Computed values

## tetragonal Ru<sub>3</sub>V<sub>2</sub>Zn (P4/mmm), -2.4% uniaxial strain along [001], other dimensions held
HSE12 results
calculated E<sub>g</sub>: 0.00 eV

## δ-Al<sub>3</sub>Pd<sub>2</sub>, +1% biaxial strain in the (11-20) plane
SCAN results
volume per atom: 15.8 Å³ per atom

## tetragonal RhWZr<sub>2</sub> (P4/mmm)
PBEsol results
intrinsic resistivity at 300 K: 19.1 μΩ cm

## Sc3PTe2 (I4/mmm)
TM results
formation energy per atom: -1.33 eV atom⁻¹

## rhombohedral Ag<sub>3</sub>AuSeTe (R3), +1.6% biaxial strain in the (0001) plane
r2SCAN results
remark: without LO-TO splitting
highest optical phonon frequency at Γ: 202 cm-1

## orthorhombic AlIn<sub>3</sub>N<sub>6</sub>Sc<sub>2</sub> (Cmmm)
PBEsol results
volume per atom: 11.5 Å³ per atom

## orthorhombic AlAsO<sub>4</sub> (Cmmm)
RPA@r2SCAN results
formation energy per atom: -2.29 eV atom⁻¹
experimental value: AlAsO4 (P3121): formation enthalpy -1431.1 kJ/mol (298.15 K)

## monoclinic HfP<sub>6</sub>Sc<sub>3</sub>Zr<sub>2</sub> (C2/m)
MACE-MPA-0 (machine-learned potential) results
formation energy per atom: -1.45 eV atom⁻¹

## tetragonal Al<sub>3</sub>BN<sub>2</sub>P<sub>2</sub> (P-4m2), +2.4% biaxial strain in the (001) plane, other dimensions held
TPSS results
ΔE vs. the undeformed cell: 14.97 meV per atom
mean in-plane stress σ<sub>∥</sub> (positive = tensile): 7.421 GPa

## cubic AuMgPtSc (F-43m)
HISS results
calculated E<sub>g</sub>: 0.00 eV

## monoclinic Cd<sub>2</sub>CsKPo<sub>2</sub>S (Cm), +3.6% biaxial strain in the (001) plane
PBEsol results
ΔE vs. the undeformed cell: 8.026 meV per atom
mean in-plane stress σ<sub>∥</sub> (positive = tensile): 0.957 GPa

## In2S2Te (I41md)
PET-MAD-S 1.6 (machine-learned potential) results
bulk modulus: 19 GPa

## W2Cr3Fe (Amm2)
PBEsol results
formation energy per atom: 0.14 eV atom⁻¹

## Ti2Ru4AgAl3 (P4mm)
PET-OMat-S (machine-learned potential) results
modulus of rigidity (Hill average): 72.01 GPa
E<sub>Hill</sub>: 187.2 GPa
second-order elastic constant C<sub>11</sub>: 291.9 GPa
second-order elastic constant C<sub>12</sub>: 102.8 GPa
second-order elastic constant C<sub>13</sub>: 125.4 GPa
second-order elastic constant C<sub>33</sub>: 163.7 GPa

## Ge3HfO8 (Cmmm)
DD-RSH-CAM results
calculated E<sub>g</sub>: 5.35 eV

## tetragonal AlCuMg (I4mm)
HSE06 results
lowest q = 0 optical phonon frequency ν<sub>opt</sub> (minus sign if imaginary): 176.9 cm-1

## LiNbO3-type MgO<sub>3</sub>Si
r2SCAN results
second-order elastic constant C<sub>13</sub>: 119.8 GPa
second-order elastic constant C<sub>33</sub>: 414.4 GPa
second-order elastic constant C<sub>44</sub>: 147.3 GPa
ν<sub>VRH</sub>: 0.236
longitudinal sound velocity v<sub>l</sub> (polycrystalline): 10.69 km/s
aggregate shear-wave velocity V<sub>S</sub>: 6.287 km/s
experimental value: MgO3Si (bridgmanite, Pnma): transverse speed of sound 6.69 km/s; MgO3Si (enstatite, Pbca): Poisson's ratio 0.22; MgO3Si (perovskite, Pnma): longitudinal speed of sound 10.94 km/s (298 K)

## Nb2TiMo (Fm-3m), on the lattice of Nb2WMo
r2SCAN results
e-ph coupling constant: 1.221
conduction-electron mean free path at 300 K: 2.052 nm
experimental value: unstrained Nb2TiMo (alloy, Im-3m): electron–phonon coupling constant 0.55 (by McMillan's formula, McMillan formula from Tc and Debye temperature)

## trigonal CGaNSi (P3m1), on the lattice of AlSiCN
sX-LDA results
calculated lowest direct band-gap energy E<sub>dir</sub>: 4.048 eV

## tetragonal Li<sub>3</sub>NbO<sub>4</sub> (I4/mmm)
r2SCAN+SOC results
volume per atom: 8.9 Å³ per atom
experimental value: Li3NbO4 (C2/m): volume 9.39 Å³/atom (20 K, diffraction)

## tetragonal Br<sub>2</sub>Cl<sub>4</sub>K<sub>2</sub>Mo (I4/mmm)
r2SCAN results
max. atomic spin moment m<sub>s</sub>: 1.501 Bohr magnetons

## orthorhombic AgAu<sub>4</sub>Sn<sub>3</sub> (Pmm2)
optPBE-vdW results
formation energy per atom: -0.10 eV atom⁻¹

## orthorhombic AgK<sub>2</sub>Sb (Cmcm)
Hartree-Fock results
volume per atom: 40.1 Å³ per atom
experimental value: AgK2Sb (C2221): volume 33.97 Å³/atom (diffraction)

## rhombohedral Al<sub>3</sub>As<sub>3</sub>In<sub>2</sub>P<sub>2</sub> (R3m), -0.5% biaxial strain in the (0001) plane
r2SCAN results
ΔE vs. the undeformed cell: 0.604 meV per atom
mean in-plane stress σ<sub>∥</sub> (positive = tensile): -0.813 GPa

## anti-NiAs-type NNb, -0.75% uniaxial strain along [1-100]
HISS results
lowest q = 0 optical phonon frequency ν<sub>opt</sub> (minus sign if imaginary): 182.5 cm-1

## orthorhombic InS<sub>3</sub>Sb (Cmc2<sub>1</sub>), +1.2% uniaxial strain along [010]
HSE06+D3(BJ) results
calculated lowest direct band-gap energy E<sub>dir</sub>: 1.768 eV
ΔE vs. the undeformed cell: 0.481 meV per atom
uniaxial stress (+ tensile, − compressive): 0.542 GPa

## chalcopyrite AgGaS2 (I-42d), -3% biaxial strain in the (110) plane
HSE06 results
lowest q = 0 optical phonon frequency ν<sub>opt</sub> (minus sign if imaginary): 31.90 cm-1

## hexagonal KMgSb (P6<sub>3</sub>/mmc)
r2SCAN results
remark: doubtful: two programs disagree under PBEsol
length of lattice vector c: 10.37 Å

## Pt4S3Se5 (P3m1), +2% biaxial strain in the (0001) plane
HSE06+D3(BJ) results
D(E) averaged from about 0.4 eV below to about 0.4 eV above E<sub>F</sub>: 0.176 states/eV per atom
ΔE vs. the undeformed cell: 10.81 meV per atom
mean in-plane stress σ<sub>∥</sub> (positive = tensile): 4.718 GPa

## tetragonal CuRbS (I4/mmm), started as I-4m2
r2SCAN+D4 results
volume per atom: 32.2 Å³ per atom

## CoNi3Cu2 (P3m1)
r2SCAN results
lattice parameter a: 2.474 Å
length of lattice vector c: 12.24 Å
calculated density: 9.267 g/cc
mean nearest-neighbor separation: 2.466 Å

## trigonal Hg<sub>4</sub>SSe<sub>2</sub>Te (P3m1)
PBEsol results
remark: without LO-TO splitting
highest optical phonon frequency at Γ: 247 cm-1